First-principles data

trigonal Li2ClBr [P3m1, trigonal]; r²SCAN; enthalpy of formation: -1.94 eV/atom
rhombohedral ZnCu6 [R-3m, rhombohedral], ε_biax = +3% in the (0001) plane; GGA-PBEsol; N(E) within ~0.2 eV of EF: 0.291 states/eV per atom; elastic strain energy: 16.42 meV atom⁻¹; average in-plane stress (tensile positive): 7.398 GPa
CuZrN2 [R-3m]; MACE-MPA-0 (machine-learned potential) (remark: without LO-TO splitting); top zone-centre optical mode: 491 cm⁻¹
cubic carbon [Fd-3m, cubic], ε_biax = -2% in the (001) plane; PBE+D3; hole conductivity effective mass (directional harmonic mean): 0.336 m_0; elastic strain energy: 17.01 meV atom⁻¹; average in-plane stress (tensile positive): -24.88 GPa; vs experiment: C (diamond, Fd-3m): hole mass 1.1 m_e (single crystal, effective mass from Hall data, natural p-type, Hall measurements)
tetragonal GaAlAs2 [P-4m2, tetragonal], ε_biax = -0.8% in the (001) plane; GFN1-xTB (tight binding); elastic strain energy: 0.739 meV atom⁻¹; average in-plane stress (tensile positive): -0.651 GPa
TiZrPtS6, two-dimensional crystal; GGA-PBE; average nearest-neighbour interatomic distance: 2.445 angstrom; vertical height h between the lowest and highest atoms: 2.879 angstrom; lattice parameter a: 6.044 angstrom; mean Pt-site bond distance (CN = 6): 2.429 angstrom
AlB2-type VB2 [P6/mmm], +0.8% uniaxial strain along [1-100]; GGA-PBE; N(E) within ~0.2 eV of EF: 0.412 states/eV per atom; mean Fermi velocity ⟨vF⟩: 4.815 10⁵ m/s; elastic strain energy: 0.963 meV atom⁻¹; tension-positive uniaxial stress: 4.937 GPa
cubic PbAgCoFe [F-43m, cubic]; PET-OMat-S (machine-learned potential) (remark: without LO-TO splitting); top zone-centre optical mode: 147 cm⁻¹
zinc blende indium antimonide [F-43m, cubic], uniaxially strained by +1.6% along [111]; WC; calculated Eg: 0.00 eV; vs experiment: unstrained InSb (zinc blende, F-43m): band gap 0.24 eV
tetragonal Ni4PtCo2Fe [P4mm, tetragonal]; GGA-PBEsol; net magnetization: 1.14 Bohr magnetons per atom
orthorhombic VTaTi2S8 [Cmm2, orthorhombic]; GGA-PBEsol; N(E) within ~0.4 eV of EF: 0.462 states/eV per atom; spin polarization around the Fermi energy: 34.21 %
hcp Mg [P63/mmc]; PW91; N(E) within ~0.2 eV of EF: 0.418 states/eV per atom; mean Fermi velocity ⟨vF⟩: 9.981 10⁵ m/s
cubic silver [Fm-3m, cubic]; r²SCAN; N(E) within ~0.2 eV of EF: 0.258 states/eV per atom; mean Fermi velocity ⟨vF⟩: 14.69 10⁵ m/s
alpha-sodium disulfide [P-62m, hexagonal], at 2 gigapascals; GGA-PBEsol; calculated Eg: 0.69 eV
monoclinic NiBiSe3 [C2/m, monoclinic], at 4.5 gigapascals; r2SCAN+rVV10; N(E) within ~0.2 eV of EF: 0.360 states/eV per atom
Ni3Cu4 [I4/mmm]; MACE-MPA-0 (machine-learned potential); elastic constant C44: 97.75 GPa; polycrystalline Poisson's ratio ν (Hill average): 0.323; polycrystalline longitudinal sound velocity: 5.187 km/s; shear sound speed (polycrystalline): 2.651 km/s; Debye temperature derived from elastic moduli: 391.6 K
In2SeS, two-dimensional crystal; HSE; calculated Eg (direct): 2.805 eV
LaCu2 [P6/mmm]; PET-OMat-S (machine-learned potential); lowest q = 0 optical phonon frequency ν_opt (minus sign if imaginary): 116.9 cm⁻¹
8H-silicon carbide, ε_biax = -0.8% in the (0001) plane; MACE-MPA-0 (machine-learned potential); volume per atom: 10.4 Å³ per atom; vs experiment: unstrained SiC (8-layer polytype, P63mc): volume 10.34 Å³/atom (diffraction)
D023 zirconium trialuminide, ε_biax = +2% in the (001) plane; r²SCAN; calculated Eg: 0.00 eV; vs experiment: unstrained ZrAl3 (tetragonal, I4/mmm): band gap 0 eV (a metal, no gap)
α-quartz SiO2 [P3221], +1% uniaxial strain along [0001]; GGA-PBEsol; lowest q = 0 optical phonon frequency ν_opt (minus sign if imaginary): 119.6 cm⁻¹; ε∞ (isotropic average): 2.472; vs experiment: unstrained SiO2 (α-quartz, P3121): electronic permittivity 2.4
hexagonal SnRh [P6_3/mmc, hexagonal]; GGA-PBE (remark: without LO-TO splitting); top zone-centre optical mode: 196 cm⁻¹
tetragonal MnNi4C2Si [I4/mcm, tetragonal]; GGA-PBE; enthalpy of formation: 0.14 eV/atom
hexagonal indium monotelluride [P6_3/mmc, hexagonal]; HSE; calculated Eg (direct): 0.850 eV; vs experiment: InTe (P63/mmc): band gap 1.8 eV (film, 2 layers, scanning tunnelling spectroscopy)